Simulation summary

| Compound | Space group | System | Method | Remark | Result | observed |
|---|---|---|---|---|---|---|
| ordered Zr0.2Hf0.8N | Immm | - | r2SCAN | - | density 12.53 g/cm³; mean distance to the nearest neighbour 2.246 Å; lattice constant a 3.197 Å; lattice constant b 4.526 Å; lattice constant c 16.03 Å; mean distance from the Hf site to its 6 nearest neighbours 2.257 Å | - |
| ordered W0.5Mo0.5S3 | Amm2 | - | PBE | doubtful | density of states within about 0.2 eV of the Fermi level 0.363 states/eV per atom | - |
| CsCl-type AuMg | - | - | SevenNet-l3i5 (machine-learned potential) | - | longitudinal speed of sound in a polycrystal 3.090 km/s; transverse speed of sound in a polycrystal 0.944 km/s; elastic Debye temperature 121.9 K | - |
| ordered LiTa0.5Nb0.5O3 | R3 | uniaxially strained by +2% along [0001], zero transverse strain | HSE06@PBE | - | calculated smallest direct gap 5.437 eV | - |
| ZrPtS2Se2 | P-3m1 | +2.25% [1-100]/[11-20] shear strain | PBE+D3(BJ) | - | mean distance to the nearest neighbour 2.525 Å; shortest distance from Se to its first shell of neighbours 2.484 Å; longest distance from Se to its first shell of neighbours 2.682 Å | - |
| anhydrite (anhydrous calcium sulfate) | Cmcm | (100) biaxial strain, ε = +1% | optB88-vdW | - | hole mass (harmonic mean over directions) 3.140 m_e; energy relative to the unstrained cell 1.442 meV/atom; mean in-plane stress, positive in tension 1.744 GPa | - |
| ordered NaBr0.25Cl0.75 | Pm-3m | (001) biaxial strain, ε = +3% | PET-MAD-S 1.6 (machine-learned potential) | - | energy relative to the unstrained cell 7.193 meV/atom; mean in-plane stress, positive in tension 1.518 GPa | - |
| NbW2 | I4/mmm | (001) biaxial strain, ε = +1.6% | PET-MAD-S 1.6 (machine-learned potential) | - | energy relative to the unstrained cell 8.648 meV/atom; mean in-plane stress, positive in tension 5.142 GPa | - |
| TiSiC2 | P3m1 | - | r2SCAN | doubtful | hole mass (harmonic mean over directions) 0.738 m_e | - |
| Al7As4Sb3 | R3m | +1% biaxial strain in the (0001) plane, other dimensions held | PET-OMAD-S (machine-learned potential) | - | energy relative to the unstrained cell 2.116 meV/atom; mean in-plane stress, positive in tension 1.311 GPa | - |
| Rb2TaNbO6 | Pmm2 | at 20 GPa | r2SCAN | - | lattice constant a 3.929 Å; lattice constant b 5.556 Å; lattice constant c 5.556 Å; density 7.404 g/cm³; mean distance to the nearest neighbour 2.126 Å; shortest distance from Nb to its first shell of neighbours 1.961 Å | - |
| ZnHgI4 | P-4m2 | - | r²SCAN+rVV10 | - | hole mass (harmonic mean over directions) 0.603 m_e | - |
| Li3Te4NbO12 | P1 | - | PBEsol | doubtful: it includes the strain energy of another functional's geometry | formation energy -1.61 eV/atom | - |
| TaCo | P-6m2 | - | PBEsol | - | net magnetic moment 0.37 μB/atom | - |
| ordered Hf0.5Zr0.5BiBr | - | two-dimensional crystal | MS2 | - | density of states within about 0.2 eV of the Fermi level 0.506 states/eV per atom | - |
| yttrium sesquioxide | R-3c | - | LDA | doubtful: it includes the strain energy of another functional's geometry | formation energy -3.91 eV/atom | Y2O3 (cubic, Ia-3): formation enthalpy -455.4 kcal/mol (298 K) |
| Hg2Cd | I4/mmm | - | PBE | - | density of states within about 0.2 eV of the Fermi level 0.308 states/eV per atom; mean Fermi velocity 10.82 10⁵ m/s | - |
| ordered Cd0.5Zn0.5S | Cm | -0.5% strain applied along the [001] axis | MACE-MPA-0 (machine-learned potential) | - | energy relative to the unstrained cell 0.117 meV/atom; uniaxial stress, positive in tension -0.325 GPa | - |
| GaAl3P3As | Cm | +2% biaxial strain in the (001) plane | GLLB-SC | - | hole mass (harmonic mean over directions) 0.307 m_e | - |
| ordered Cd0.5Hg0.5S0.5Te0.5 | R3m | (0001) biaxial strain, ε = -3% | PBE | - | lattice constant a 4.329 Å; lattice constant c 22.36 Å; density 6.487 g/cm³; mean distance to the nearest neighbour 2.625 Å; shortest distance from S to its first shell of neighbours 2.537 Å; longest distance from S to its first shell of neighbours 2.638 Å | - |
| zinc monoselenide | P4/nmm | (001) biaxial strain, ε = -3% | PET-MAD-S 1.6+D3(BJ) (machine-learned potential) | - | volume 21.7 Å³/atom | unstrained ZnSe (F-43m): volume 22.76 Å³/atom (diffraction) |
| ordered MoSe0.5S1.5 | - | two-dimensional crystal, uniaxial ε = +0.8% along the shortest lattice translation | Stillinger-Weber (force field) | - | energy relative to the unstrained cell 0.559 meV/atom; uniaxial stress, positive in tension 0.768 N/m | - |
| Cs2CdS2O6 | R-3m | - | PBEsol | - | formation energy -1.62 eV/atom | - |
| K2OsCl3Br3 | Fmm2 | - | PBEsol | - | density of states within about 0.2 eV of the Fermi level 0.527 states/eV per atom; spin polarisation near the Fermi level -97.41 %; largest spin moment on one atom 1.297 μB | - |